crystal	symmetry	functional	V/N [Å3/atom]	expt.
monoclinic C₁₄H₈N₆O₂	P2₁/c, No. 14	r²SCAN+rVV10	9.8	-
trigonal NaScVCl₆	P3̄1c, No. 163	r²SCAN+U	24.2	-
Mn7FeO10Cl3	Fm-3m	r²SCAN+U	13.5	-
rhombohedral Ca₂AuN	R3m, No. 160	r2SCAN	20.1	Ca2AuN (Cmcm): volume 19.89 Å³/atom (diffraction)
rhombohedral Ba₂BiI	R3̄m, No. 166	r²SCAN+rVV10	46.1	-
CdCrF5	C2/c	r²SCAN+U	13.8	-
monoclinic CsLu₅Se₈	C2/m, No. 12	r²SCAN+rVV10	28.2	-
orthorhombic Sr₃Zn₂Ga₉	Immm, No. 71	r2SCAN	20.7	-
tetragonal YPd₄As₂	P4₂/mnm, No. 136	r2SCAN	17.1	-
hexagonal Sr₂Pd₇In₁₂	P6̄, No. 174	r2SCAN	21.6	-
monoclinic C₆H₆NO₆PZn	P2₁/m, No. 11	r²SCAN+rVV10	10.1	volume 10.35 Å³/atom (293 K, diffraction)
C20H14CuO10	P-1	r²SCAN+rVV10	9.1	volume 9.48 Å³/atom (293 K, diffraction)